rhombohedral Hf5N4 (space group R-3m), substitutional Zr impurity at the Hf site (site 1 of 3), 1 in 20
functional: r2SCAN meta-GGA
lattice constant a: 3.190 Å
lattice constant c: 39.46 Å
mean distance from the doped site to its 6 nearest neighbours: 2.298 Å
change in volume per atom: 0.186 %

tetragonal VS2 (space group P42/mnm)
functional: r2SCAN meta-GGA
lattice constant a: 5.701 Å
lattice constant c: 3.202 Å
density: 3.671 g/cm³
mean distance to the nearest neighbour: 2.291 Å
mean distance from V to its 6 nearest neighbours: 2.325 Å

monoclinic TlYP2Se6 (space group P21), substitutional Cl impurity at the Se site (site 6 of 6), 4.17% Cl
functional: r2SCAN meta-GGA
lattice constant a: 6.779 Å
lattice constant b: 7.580 Å
lattice constant c: 10.49 Å
mean distance from the doped site to its nearest neighbour: 2.726 Å
change in volume per atom: 0.173 %

C11b AlCr2, substitutional W impurity at the Cr site, 1 in 18
functional: r2SCAN meta-GGA
lattice constant a: 2.951 Å
lattice constant c: 8.654 Å
mean distance from the doped site to its 4 nearest neighbours: 2.453 Å
change in volume per atom: 1.692 %

rhombohedral Mo3Si4C7 (space group R3m), substitutional Sb impurity at the Si site (site 2 of 4), 25% Sb
functional: r2SCAN meta-GGA
lattice constant a: 3.156 Å
lattice constant c: 59.29 Å
mean distance from the doped site to its 4 nearest neighbours: 2.186 Å
change in volume per atom: 7.106 %

monoclinic Ti5MgN6 (space group C2/m)
functional: r2SCAN meta-GGA
lattice constant a: 5.189 Å
lattice constant b: 8.978 Å
lattice constant c: 5.191 Å

orthorhombic IrY3O (space group Cmcm)
functional: r2SCAN meta-GGA
lattice constant a: 3.730 Å
lattice constant b: 12.13 Å
lattice constant c: 8.987 Å
density: 7.756 g/cm³
mean distance to the nearest neighbour: 2.546 Å
shortest distance between two atoms: 2.375 Å

tetragonal InHfSc2 (space group P4/mmm)
functional: DFT (PBEsol)
lattice constant a: 3.240 Å
lattice constant c: 8.374 Å

orthorhombic Sn2Al2Ba3 (space group Immm)
functional: r2SCAN meta-GGA
lattice constant a: 4.617 Å
lattice constant b: 5.283 Å
lattice constant c: 20.71 Å
density: 4.623 g/cm³
mean distance to the nearest neighbour: 3.092 Å
shortest distance between two atoms: 2.551 Å
measured: a = 4.594, b = 5.23, c = 20.634 Å (diffraction, on the paper's own axes)

Ag5CuAl4 (space group Pm), Zn substituting for Ag (site 4 of 5), 1 in 20
functional: r2SCAN meta-GGA
lattice constant a: 2.868 Å
lattice constant b: 4.505 Å
lattice constant c: 12.29 Å
mean distance from the doped site to its 12 nearest neighbours: 2.816 Å
change in volume per atom: -0.443 %

hexagonal Zn4NiY (space group P-6m2), substitutional Cd impurity at the Zn site (6-fold site), 1 in 24
functional: r2SCAN meta-GGA
lattice constant a: 5.146 Å
lattice constant c: 4.176 Å
mean distance from the doped site to its 6 nearest neighbours: 2.656 Å
change in volume per atom: 1.355 %

CuGa5Te8 (space group C2)
functional: r2SCAN meta-GGA
lattice constant a: 8.466 Å
lattice constant b: 11.89 Å
lattice constant c: 8.473 Å

orthorhombic GaMnMg2N4 (space group Pmn21)
functional: r2SCAN meta-GGA
lattice constant a: 6.372 Å
lattice constant b: 5.700 Å
lattice constant c: 5.140 Å

ScRh3C (space group Pm-3m), Mg substituting for Sc, 1 in 8
functional: r2SCAN meta-GGA
lattice constant a: 4.065 Å
mean distance from the doped site to its 12 nearest neighbours: 2.894 Å
change in volume per atom: -0.332 %

rock-salt SnSe (space group Fm-3m), substitutional As impurity at the Sn site, 1 in 16
functional: r2SCAN meta-GGA
remark: doubtful: the cells may differ in a second way, such as a distortion that only some of them made, so their differences needn't come from the stated change
lattice constant a: 6.062 Å
mean distance from the doped site to its 6 nearest neighbours: 3.008 Å
change in volume per atom: 1.811 %

hexagonal GaCuNb4C2 (space group P-6m2)
functional: DFT (PBEsol)
lattice constant a: 3.125 Å
lattice constant c: 13.17 Å
density: 7.890 g/cm³
mean distance to the nearest neighbour: 2.313 Å
shortest distance between two atoms: 2.156 Å

cubic Pt3CeB (space group Pm-3m)
functional: DFT (PBEsol)
lattice constant a: 4.333 Å
density: 15.02 g/cm³
mean distance to the nearest neighbour: 2.346 Å
mean distance from Pt to its 2 nearest neighbours: 2.167 Å

Ta2W3Mo2 (space group R-3m)
functional: r2SCAN meta-GGA
lattice constant a: 4.508 Å
lattice constant c: 19.44 Å
density: 16.09 g/cm³
mean distance to the nearest neighbour: 2.742 Å
shortest distance between two atoms: 2.735 Å

GdHg, (110) film, about 13 Å thick
functional: DFT (PBEsol)
lattice constant a: 3.691 Å
lattice constant b: 5.220 Å
mean distance to the nearest neighbour: 3.157 Å
height between the outermost atoms: 10.40 Å

enargite-type Cu3SbS4, substitutional Mg impurity at the Cu site (site 1 of 2), 1 in 12
functional: r2SCAN meta-GGA
lattice constant a: 7.640 Å
lattice constant b: 6.578 Å
lattice constant c: 6.306 Å
mean distance from the doped site to its 4 nearest neighbours: 2.453 Å
change in volume per atom: 2.349 %

anatase TiO2 (space group I41/amd), substitutional Y impurity at the Ti site, 1 in 18
functional: HSE06 hybrid DFT
lattice constant a: 3.785 Å
lattice constant c: 9.712 Å
mean distance from the doped site to its 6 nearest neighbours: 2.170 Å
change in volume per atom: 2.617 %

tetragonal PbPt5Si (space group P4/mmm), substitutional Ga impurity at the Si site, 1 in 4
functional: r2SCAN meta-GGA
lattice constant a: 4.001 Å
lattice constant c: 7.237 Å
mean distance from the doped site to its 8 nearest neighbours: 2.513 Å
change in volume per atom: 0.611 %

tetragonal BiAgMg (space group P4/nmm)
functional: r2SCAN meta-GGA
lattice constant a: 4.525 Å
lattice constant c: 6.920 Å
density: 7.996 g/cm³
mean distance to the nearest neighbour: 2.974 Å
mean distance from Bi to its 9 nearest neighbours: 3.102 Å

tetragonal Cd3Sn2SeTe4 (space group I4/mmm)
functional: r2SCAN meta-GGA
lattice constant a: 4.361 Å
lattice constant c: 30.27 Å
density: 6.714 g/cm³
mean distance to the nearest neighbour: 2.940 Å
mean distance from Cd to its 6 nearest neighbours: 3.067 Å

tetragonal In2AuTi (space group P4/mmm), substitutional Al impurity at the In site, 1 in 16
functional: r2SCAN meta-GGA
lattice constant a: 4.308 Å
lattice constant c: 4.082 Å
mean distance from the doped site to its 12 nearest neighbours: 2.931 Å
change in volume per atom: -1.002 %

monoclinic TaTiC2 (space group P2/m), substitutional W impurity at the Ti site (site 2 of 2), 1 in 6
functional: r2SCAN meta-GGA
lattice constant a: 5.390 Å
lattice constant b: 3.118 Å
lattice constant c: 7.631 Å
mean distance from the doped site to its 6 nearest neighbours: 2.190 Å
change in volume per atom: -0.015 %

AlB2 (space group P6/mmm), F substituting for B, 1 in 36
functional: r2SCAN meta-GGA
lattice constant a: 3.013 Å
lattice constant c: 3.292 Å
mean distance from the doped site to its 3 nearest neighbours: 1.943 Å
change in volume per atom: 2.080 %

Ga4P3Sb (space group Amm2)
functional: r2SCAN meta-GGA
lattice constant a: 3.974 Å
lattice constant b: 7.962 Å
lattice constant c: 11.26 Å

Ca3NiGa3 (space group P-1), Na substituting for Ca (next to 6 Ga and 2 Ni), 1 in 12
functional: r2SCAN meta-GGA
lattice constant a: 4.195 Å
lattice constant b: 5.913 Å
lattice constant c: 13.94 Å
mean distance from the doped site to its 8 nearest neighbours: 3.163 Å
change in volume per atom: -0.527 %

hexagonal Sn2Fe3Ge (space group P6/mmm), substitutional In impurity at the Ge site, 1 in 6
functional: r2SCAN meta-GGA
remark: not the ground state
lattice constant a: 5.150 Å
lattice constant c: 4.559 Å
mean distance from the doped site to its 6 nearest neighbours: 2.651 Å
change in volume per atom: 0.924 %

monoclinic InCuSe2 (space group C2)
functional: rVV10
lattice constant a: 5.944 Å
lattice constant b: 5.930 Å
lattice constant c: 5.500 Å
density: 5.761 g/cm³
mean distance to the nearest neighbour: 2.659 Å
mean distance from In to its 8 nearest neighbours: 2.816 Å
measured: InCuSe2 (chalcopyrite, I-42d): density 5.74 g/cm³

trigonal ThFr2I6 (space group P-3m1)
functional: HSE06 hybrid DFT
lattice constant a: 8.661 Å
lattice constant c: 7.182 Å
density: 5.123 g/cm³
mean distance to the nearest neighbour: 3.320 Å
shortest distance between two atoms: 3.063 Å